Computed values

We ran DFT-LDA on AlGaNAs (space group P3m1, no. 156) (uniaxially strained by +4.5% along [1-100]) and found that its computed energy gap is 0.0 eV.
We ran GW (G₀W₀@PBE) on Sc2AlN3 (space group P-3m1) and found that its computed energy gap is 1.3 eV.
When copper gallium tungsten oxide (CuGaW2O8) (space group P2, no. 3) (uniaxially strained by -3% along [100]) is calculated with AM05, the computed energy gap is 0.6 eV.
When ZnSiO3 (space group Cm) is calculated with PBE+D3(BJ), the computed energy gap is 1.0 eV.
Experiment gives unstrained Au0.5Pt0.5 (alloy) a band gap of 0 eV (metallic, no gap). When PtAu (space group R-3m) (+1.6% biaxial strain in the (0001) plane) is calculated with DFT (PBEsol), the computed energy gap is 0.0 eV.
Measurements on unstrained AgF2 (alpha-AgF2, Pbca) find a band gap of 2.2 eV (ceramic, spectroscopic ellipsometry). When alpha-AgF2 (space group Pbca) (+2% biaxial strain in the (001) plane) is calculated with r2SCAN+rVV10, the computed energy gap is 0.0 eV.
When Al2Pb (space group P-3m1) is calculated with PBEsol+D3(BJ), the computed energy gap is 0.0 eV.
We ran mBJ on HfSiC2 (space group R3m, no. 160) (+0.75% equibiaxial strain in (0001)) and found that its computed energy gap is 2.0 eV.
We ran DFT (PBE) on Ag3CuNi2Sn2 intermetallic (space group Pm, no. 6) (strained +4.5% in shear between [100] and [010]) and found that its computed energy gap is 0.0 eV.
In the lab, In0.5Ga0.5N (alloy, wurtzite, P63mc) shows a band gap of 1.75 eV (film, 295 K, optical absorption). When ordered In0.5Ga0.5N (space group Cm, no. 8) (uniaxially strained by -1.5% along [001]) is calculated with HSE06@PBE, the computed energy gap is 1.5 eV.
As measured, GeO2 (rutile, P42/mnm) has a band gap of 4.68 eV (10 K, optical absorption). When alpha-cristobalite GeO2 is calculated with GW (G₀W₀@PBE), the computed energy gap is 5.8 eV.
As measured, Cu2O (Pn-3m) has a band gap of 2.2 eV (direct). We ran r2SCANh on cuprite (Cu2O) and found that its computed energy gap is 1.7 eV.